Simulation summary

YInO₃ (yttrium indium oxide) (No. 155) by MACE-MPA-0 (machine-learned potential) → shear modulus (VRH average) 55.31 GPa, Young's modulus E in the Hill approximation 147.1 GPa, C11 239.9 GPa, C12 125.7 GPa, C13 102.1 GPa, C33 180.8 GPa
ordered Mg₀.₆Zn₀.₄Se (No. 139) by PBEsol → shear modulus (VRH average) 43.50 GPa, Young's modulus E in the Hill approximation 108.3 GPa, C11 130.8 GPa, C12 40.52 GPa, C13 40.96 GPa, C33 130.1 GPa
MnS (manganese(II) sulfide) (No. 36) by PET-OMat-S+D3(BJ) (machine-learned potential) (remark: doubtful) → shear modulus (VRH average) 15.30 GPa, Young's modulus E in the Hill approximation 41.17 GPa, Poisson's ratio (Hill) 0.346, longitudinal wave speed c_L in a polycrystal 4.402 km s⁻¹, transverse sound velocity v_t of the polycrystalline aggregate 2.138 km s⁻¹, Debye temperature Θ_D from the average sound velocity 256.9 K [observed: MnS (Fm-3m): Debye temperature = 299 K (diffraction, divalent-ion scattering factors, X-ray Debye-Waller factors)]
indium antimonide-I by PBEsol (remark: doubtful) → shear modulus (VRH average) 20.10 GPa, Young's modulus E in the Hill approximation 52.33 GPa, C11 61.86 GPa, C12 35.08 GPa, C44 26.38 GPa, Poisson's ratio (Hill) 0.302 [observed: shear modulus = 24.2 GPa (zincblende, isotropic polycrystal average), Young's modulus = 61.9 GPa (zincblende, isotropic polycrystal average), C11 = 67.2 GPa (ZnS type, single crystal, adiabatic), C12 = 36.7 GPa (single crystal, 298 K, adiabatic), C44 = 30.2 GPa (cubic, single crystal, 298 K), Poisson's ratio = 0.298 (isotropic average of measured elastic constants)]
MoN₄Ti₂V (No. 8) by PET-MAD-S 1.6 (machine-learned potential) → shear modulus (VRH average) 142.6 GPa, Young's modulus E in the Hill approximation 366.5 GPa, Poisson's ratio (Hill) 0.285, longitudinal wave speed c_L in a polycrystal 8.506 km s⁻¹, transverse sound velocity v_t of the polycrystalline aggregate 4.662 km s⁻¹, Debye temperature Θ_D from the average sound velocity 732.0 K
ordered Zr₀.₅Ti₀.₅Si (No. 47) by PET-OMAD-S (machine-learned potential) → shear modulus (VRH average) 48.95 GPa, Young's modulus E in the Hill approximation 129.8 GPa, Poisson's ratio (Hill) 0.326, longitudinal wave speed c_L in a polycrystal 6.074 km s⁻¹, transverse sound velocity v_t of the polycrystalline aggregate 3.087 km s⁻¹, Debye temperature Θ_D from the average sound velocity 410.7 K
m-hafnia by PBEsol → shear modulus (VRH average) 100.5 GPa, Young's modulus E in the Hill approximation 257.7 GPa, Poisson's ratio (Hill) 0.281, longitudinal wave speed c_L in a polycrystal 5.693 km s⁻¹, transverse sound velocity v_t of the polycrystalline aggregate 3.140 km s⁻¹ [observed: shear modulus = 109.2 GPa (powder, sonic resonance at room temperature), Young's modulus = 240 GPa (monoclinic, 298 K); HfO2 (phase not stated): Poisson's ratio = 0.25 (bulk value)]
Br₃Cl₃CsKPt (No. 160) by PET-MAD-S 1.6 (machine-learned potential) → shear modulus (VRH average) 5.75 GPa, Young's modulus E in the Hill approximation 14.90 GPa, C11 21.58 GPa, C12 8.06 GPa, C13 7.02 GPa, C33 22.43 GPa
AsGaIn₂Sb₂ (No. 156) by PBE (remark: doubtful: the k-mesh, or the interpolation on it, may be too coarse) → shear modulus (VRH average) 17.18 GPa, Young's modulus E in the Hill approximation 45.40 GPa, C11 64.02 GPa, C12 39.62 GPa, Poisson's ratio (Hill) 0.321, Vickers hardness (empirical model) 2.595 GPa
Pb₂ZrTiO₆ (PZT 50/50) (No. 107) by PBE → shear modulus (VRH average) 22.97 GPa, Young's modulus E in the Hill approximation 59.18 GPa, C11 207.3 GPa, C12 54.04 GPa, C13 56.95 GPa [observed: PbZr0.5Ti0.5O3 (alloy): shear modulus = 30 GPa (ceramic, sample possibly porous)]
Y2InN3 (P-3m1), on the lattice of Sc2InN3 by PBEsol → shear modulus (VRH average) 152.4 GPa, Young's modulus E in the Hill approximation 396.2 GPa, C11 546.4 GPa, C12 221.0 GPa, C13 239.1 GPa
Al₂GaIn₂N₅ (No. 5) by PET-OMat-S (machine-learned potential) → shear modulus (VRH average) 86.93 GPa, Young's modulus E in the Hill approximation 219.4 GPa
Ga3InAlN5 (Cm) by PET-OMAD-S+D3(BJ) (machine-learned potential) → shear modulus (VRH average) 99.41 GPa, Young's modulus E in the Hill approximation 253.2 GPa, Poisson's ratio (Hill) 0.274, longitudinal wave speed c_L in a polycrystal 6.836 km s⁻¹, transverse sound velocity v_t of the polycrystalline aggregate 3.816 km s⁻¹, Debye temperature Θ_D from the average sound velocity 582.5 K
SiGe (P-6m2) by PBE → shear modulus (VRH average) 54.84 GPa, Young's modulus E in the Hill approximation 132.0 GPa, C11 157.2 GPa, C12 39.35 GPa, C13 24.12 GPa
Cs₄S₄Sn (No. 215) by PET-OMat-S (machine-learned potential) → shear modulus (VRH average) 4.13 GPa, Young's modulus E in the Hill approximation 11.00 GPa, C11 17.95 GPa, C12 7.32 GPa, C44 3.49 GPa, Poisson's ratio (Hill) 0.331
TlCl (thallium(I) chloride) (No. 225) by LDA → shear modulus (VRH average) 8.94 GPa, Young's modulus E in the Hill approximation 24.37 GPa, C11 68.11 GPa, C12 10.50 GPa, C44 2.94 GPa [observed: TlCl (Pm-3m): shear modulus = 9 GPa, Young's modulus = 24 GPa]